Computed values

1. anti-Ruddlesden-Popper Ca4Sb2O (space group I4/mmm): r2SCAN+rVV10 cell volume per atom 25.2 A^3/atom; vs lab value: volume = 25.53 Å³/atom (diffraction)
2. ordered In0.375Ga0.25Al0.375P (space group Cm), (001) plane strained biaxially by -0.75%: PBEsol cell volume per atom 21.8 A^3/atom
3. K4CdP2 (space group R-3m): r2SCAN+SOC cell volume per atom 36.1 A^3/atom
4. Heusler TiRu2Al (space group Fm-3m): PBE cell volume per atom 14.1 A^3/atom
5. TaNbO5 (space group P21/m), under an applied pressure of 4 GPa: PET-OMAD-S (machine-learned potential) cell volume per atom 13.6 A^3/atom
6. Sr2ZrRuO6 (space group P4/mbm), +1% [110] uniaxial strain: MACE-MPA-0 (machine-learned potential) cell volume per atom 13.5 A^3/atom
7. CdAl2 (space group P-3m1): PBEsol cell volume per atom 18.1 A^3/atom
8. FePtNi6 (space group P4/mmm), (110) plane strained biaxially by -0.5%: PBEsol cell volume per atom 11.1 A^3/atom
9. α-TeO2, -2.4% [110] uniaxial strain: PET-OMAD-S (machine-learned potential) cell volume per atom 14.2 A^3/atom; vs lab value: unstrained TeO2 (P41212): volume = 14.70 Å³/atom (diffraction)
10. CoAl (space group P213), -0.5% [001] uniaxial strain: EAM (force field) cell volume per atom 13.9 A^3/atom
11. ordered Ga0.75Al0.25As (space group R3m), +1.5% [1-100] uniaxial strain: GFN1-xTB (tight binding) cell volume per atom 23.6 A^3/atom
12. WFe2Al (space group Fm-3m): r²SCAN (remark: not the ground state) cell volume per atom 12.3 A^3/atom